DFT results

antiperovskite Co3SnC (Pm-3m); SevenNet-0 (machine-learned potential); cell volume per atom: 11.3 Å^3/atom
Mn2CoNi (No. 47), +2.4% (010) biaxial strain; MEAM (force field); cell volume per atom: 11.7 Å^3/atom
In2Ga2SeTe3 (Fmm2), +1.5% biaxial strain in the (100) plane; DFT-PBE; cell volume per atom: 30.9 Å^3/atom
Sc7Cl10 (No. 12), -0.5% (001) biaxial strain; DFT-PBEsol; cell volume per atom: 23.4 Å^3/atom; vs lab value: unstrained Sc7Cl10 (C2/m): volume = 23.71 Å³/atom (diffraction)
Er3Mn11C4 (Cmmm); DFT-PBE; cell volume per atom: 12.2 Å^3/atom
Ga2NP (P3m1); PET-MAD-S 1.6+D3(BJ) (machine-learned potential); cell volume per atom: 15.3 Å^3/atom
PtPd (No. 166); EAM (force field); cell volume per atom: 14.8 Å^3/atom
Ba4Nb2O9 (No. 164); SevenNet-l3i5 (machine-learned potential); cell volume per atom: 17.7 Å^3/atom
ordered Ga1.5Al0.5NAs (No. 156), at 5 GPa; PET-MAD-S 1.6 (machine-learned potential); cell volume per atom: 15.8 Å^3/atom
RbBiTe2 (No. 194); r2SCAN+SOC; cell volume per atom: 39.4 Å^3/atom
MgAl2ZrO6 (No. 155), at 3 GPa; PET-OMat-S (machine-learned potential); cell volume per atom: 9.5 Å^3/atom
ordered InGa0.5Al0.5Se3 (No. 146); DFT-PBEsol; cell volume per atom: 23.1 Å^3/atom
B1 LaTe, +1.5% (110) biaxial strain; WC; cell volume per atom: 33.6 Å^3/atom; vs lab value: unstrained LaTe (Fm-3m): volume = 32.91 Å³/atom (diffraction)
wurtzite AlN (P63mc), +1.2% uniaxial strain along [0001]; PBE+D3(BJ); cell volume per atom: 10.5 Å^3/atom; vs lab value: unstrained AlN (P63mc): volume = 10.43 Å³/atom (diffraction)
ordered Zn0.5Cd0.5GeO3 (No. 146); DFT (LDA); cell volume per atom: 10.4 Å^3/atom
La2FeAlO6 (No. 148); PET-OMat-S (machine-learned potential); cell volume per atom: 11.5 Å^3/atom
ordered Ba0.5Sr0.5O (No. 166); PBE+D3(BJ); cell volume per atom: 27.1 Å^3/atom
sulvanite Cu3VS4; MACE-MPA-0 (machine-learned potential); cell volume per atom: 20.1 Å^3/atom; vs lab value: volume = 19.59 Å³/atom (diffraction)
Fe4CdB4Pb (No. 65), at 8 GPa; PET-OMat-S (machine-learned potential); cell volume per atom: 10.6 Å^3/atom
T2-Mo5B2Si; PET-OMat-S (machine-learned potential); cell volume per atom: 12.7 Å^3/atom; vs lab value: volume = 12.46 Å³/atom (diffraction)
Mo3SnS4Se4 (Pmm2), -0.75% biaxial strain in the (010) plane; GFN1-xTB (tight binding) (remark: doubtful: it relaxed to a cell whose proportions differ from the given one's by over 8%); cell volume per atom: 18.9 Å^3/atom
Na2Ba2H3F3 (No. 115), at 3 GPa; PET-OMat-S (machine-learned potential); cell volume per atom: 14.7 Å^3/atom
NbSi3C4 (No. 156); PET-OMat-S (machine-learned potential); cell volume per atom: 11.5 Å^3/atom
TiSSe (No. 187); GFN1-xTB (tight binding) (remark: doubtful: it relaxed to a cell whose proportions differ from the given one's by over 8%); cell volume per atom: 18.0 Å^3/atom